PtCu3 (Pm-3m): theory against experiment

Lattice constant a: measured: 3.682 Å (ordered Cu3Au type); 3.717 Å (cubic); 3.68 Å (cP4) | calculated: optB88-vdW 3.729 Å; MS2 3.662 Å; rVV10 3.756 Å; revTPSS 3.662 Å; OFR2 3.666 Å; HSE06 3.713 Å; PBE0 3.711 Å; r2SCAN+D3 3.66 Å; PBE 3.729 Å; PBEsol 3.668 Å; LDA 3.629 Å; RPBE 3.763 Å; r2SCAN 3.685 Å; BEEF-vdW 3.761 Å
Band gap: measured: 0 eV (ordered L1_2, metallic, no gap) | calculated: rev-vdW-DF2 0.00 eV; BEEF-vdW 0.00 eV; HSE12s 0.00 eV; PBEsol 0.00 eV; rVV10 0.00 eV; rSCAN 0.00 eV; LAK 0.00 eV; r2SCAN 0.00 eV; LDA (VWN) 0.00 eV; mBEEF 0.00 eV; BLYP 0.00 eV; LDA 0.00 eV; HSE06 0.00 eV; r2SCAN+D3(BJ)-ATM+SOC 0.00 eV
Formation energy: measured: -43.2 kJ/mol, or -0.112 eV per atom (formation enthalpy); -43.19 kJ/mol, or -0.1119 eV/atom (formation enthalpy, powder, direct synthesis calorimetry) | calculated: r2SCAN -0.158 eV/atom; PBE -0.136 eV/atom; PBE+D3 -0.127 eV/atom; revPBE+D3 -0.121 eV/atom; B3LYP -0.197 eV/atom; PBEsol -0.131 eV/atom; SevenNet-0 (machine-learned potential) -0.122 eV/atom; r2SCAN+SOC -0.148 eV/atom; PET-MAD-S 1.6 (machine-learned potential) -0.159 eV/atom; BEEF-vdW -0.135 eV/atom; LDA -0.127 eV/atom; HSE06 -0.189 eV/atom; rev-vdW-DF2 -0.136 eV/atom; PET-OMAD-S (machine-learned potential) -0.132 eV/atom
Resistivity at 300 K: measured: 2.7 μΩ cm (ordered L1_2, 298 K, phonon part only, residual resistivity subtracted) | calculated: PBEsol 3.368 μΩ cm; r2SCAN 3.173 μΩ cm; PBEsol with spin–orbit coupling 4.3 μΩ cm